Calculated properties

## trigonal MoReS₂Te₂ [P3m1], +1.6% strain applied along the [0001] axis
DFT-LDA results
theoretical energy gap: 0.00 eV

## rhombohedral Zr₂CN [R3̄m], biaxially strained by +3% in the (0001) plane
DFT (PBEsol) results
theoretical energy gap: 0.00 eV

## monoclinic MgWO₄, biaxially strained by -2% in the (010) plane
r2SCAN meta-GGA results
theoretical energy gap: 3.69 eV
observed: unstrained MgWO4 (wolframite, P2/c): band gap 4.06 eV (direct, optical absorption)

## Cu2ZnSiS4 [Pmn21]
DFT (PBEsol) results
theoretical energy gap: 1.38 eV
observed: band gap 2.94 eV (orthorhombic, wurtzite-derived)

## orthorhombic Zr₂Ni₂ZnGe [Amm2]
DFT (PBE) results
theoretical energy gap: 0.00 eV

## tetragonal Ga₆InAlN₈ [P4̄2m], in the Sc₆InAlN₈ lattice
DFT-LDA results
theoretical energy gap: 0.58 eV

## In2PBr [P-6m2], on the lattice of In2PCl
rev-vdW-DF2 results
theoretical energy gap: 0.23 eV

## cubic ZrO2 [Fm-3m]
r2SCAN meta-GGA results
theoretical energy gap: 3.82 eV
observed: band gap 5.8 eV (cubic fluorite, indirect)

## Hf3O [R-3c]
PW91 results
theoretical energy gap: 0.00 eV

## rhombohedral LaBiFe₂O₆ [R3], ferromagnetic configuration
r2SCAN meta-GGA results
theoretical energy gap: 0.44 eV
observed: LaBiFe2O6 (orthorhombic perovskite, Pnma): band gap 2.17 eV (ceramic, UV-Vis-NIR diffuse reflectance)

## zincblende MgSe
PBE+D3(BJ) results
theoretical energy gap: 2.72 eV
observed: band gap 4.0 eV (zincblende)

## monoclinic ordered Sn₀.₁₂₅Ge₀.₈₇₅ [Cm], biaxially strained by -1% in the (001) plane
DFT (PBE) results
theoretical energy gap: 0.00 eV
observed: Sn0.125Ge0.875 (alloy, Fd-3m): band gap 0.49 eV (film, 4 K, photoluminescence peak)